Compound; Space group; Case; expt.; Functional; Computed direct band gap [eV]
ordered In0.75Al0.25P; P-4m2, No. 115; -; In0.75Al0.25P (alloy, P63mc): band gap = 2.05 eV (nanostructure, 300 K, cathodoluminescence); HSE06; 1.906
Bi4HfPt4Ti2; I-42m, No. 121; same cell size and shape as HfTi2Pt4Sb4; -; BEEF-vdW; 0.996